DFT results

ordered AlP0.25As0.75 (space group No. 8), (010) surface, 4.0 Å thin film; r²SCAN; electron affinity 3.61 eV
ordered Mg0.25Zn0.75O (space group No. 160), (11-20) surface, 8.1 Å thin film; PBE+D3(BJ); electron affinity 4.14 eV
Sr2TiSnO6 (space group No. 87), (100) surface, 11.3 Å thin film; PBE; electron affinity 3.50 eV
NbNO (space group No. 109), (110) surface, 7.0 Å thin film; PBE; electron affinity 4.47 eV
HfPtSe4 (space group No. 12), sheet, layer number N = 1; PBE+D3(BJ); electron affinity 4.54 eV
Mg2AsCl (space group R3m), (11-20) surface, 4.4 Å film; RPBE; electron affinity 3.44 eV
NaAuO2 (space group No. 12), (100) surface, 11.9 Å thin film; PBE; electron affinity 4.63 eV
BiSb (space group No. 160), (11-20) surface, 8.9 Å thin film; PBE; electron affinity 4.05 eV
ordered Sn0.5Ge0.25Si0.25 (space group No. 160), (11-20) surface, H-terminated 4.2 Å slab; r²SCAN; electron affinity 3.19 eV
ordered GaTe0.75S0.25, sheet; PW91 (remark: doubtful); electron affinity 4.43 eV
beta-GaSe (space group P63/mmc), sheet, 3 layers; rev-vdW-DF2; electron affinity 4.34 eV; vs measured: GaSe (phase not stated): electron affinity = 3.35 eV
ordered Ge0.75Sn0.25 (space group No. 156), (11-20) surface, H-terminated 8.3 Å slab; r²SCAN; electron affinity 3.38 eV
ordered MgS0.5Se0.5 (space group No. 156), (11-20) surface, 6.2 Å thin film; PW91; electron affinity 3.18 eV
B3Al2As5 (space group No. 5), (100) surface, 8.2 Å thin film; PBEsol; electron affinity 3.73 eV
ordered HgS0.5Se0.5 (space group No. 26), (110) surface, 11.0 Å thin film; LDA; electron affinity 5.21 eV
ordered GaP0.5Sb0.5 (space group No. 156), (11-20) surface, 6.1 Å thin film; r²SCAN; electron affinity 4.66 eV
ordered Hg0.4Zn0.6S (space group No. 160), (11-20) surface, 3.9 Å thin film; r²SCAN; electron affinity 3.77 eV
MgZnSe2 (space group P63mc), (10-10) surface, 3.6 Å film; HSE06; electron affinity 3.12 eV
Pd3P2S8 (space group P-3m1), sheet, 1 layer; vdW-DF; electron affinity 4.50 eV
zinc-blende GaAs (space group F-43m), (110) surface, 12.2 Å film; revPBE+D3; electron affinity 3.69 eV; vs measured: electron affinity = 4.07 eV (single crystal, (110) face, photoelectric threshold minus gap)
chalcopyrite CuInSe2, (110) surface, 4.2 Å thin film; PBEsol; electron affinity 4.14 eV; vs measured: CuInSe2 (chalcopyrite, I-42d): electron affinity = 4.58 eV (300 K)
GaN, (10-10) surface, 8.4 Å thin film; LDA; electron affinity 4.57 eV; vs measured: electron affinity = 4.06 eV ((10-10) face, scanning tunnelling spectroscopy in vacuum)
ordered In0.5Ga0.5P0.5As0.5, (11-20) film, slab thickness of about 8 Å, surface indexed in the ordered cell; HSE06@PBE; electron affinity 3.50 eV
LuTiO3Cl (space group No. 12), (100) surface, 9.5 Å thin film; PBE; electron affinity 3.59 eV
MgHf2O5 (space group No. 63), (001) surface, 15.5 Å thin film; PBEsol; electron affinity 1.75 eV
4H-SiC, (10-10) surface, H-terminated 10.7 Å slab; HSEsol; electron affinity 2.10 eV
2H-AlP, (10-10) surface, 16.6 Å thin film; PBE+D3(BJ); electron affinity 3.73 eV
MgTaNbO6 (space group P-421m), (100) surface, 7.1 Å film; r²SCAN; electron affinity 5.01 eV
wurtzite MgTe (space group P63mc), (10-10) surface, 7.9 Å film; SCAN; electron affinity 3.03 eV
InP, (110) surface, 8.4 Å thin film; r²SCAN; electron affinity 3.93 eV; vs measured: electron affinity = 4.4 eV ((110) face, derived from the photoelectric threshold)
Ge5Sn (space group P3m1), (11-20) surface, 4.1 Å film, hydrogen-capped; PBEsol; electron affinity 3.23 eV
SnGeSe4, sheet; SCAN; electron affinity 5.54 eV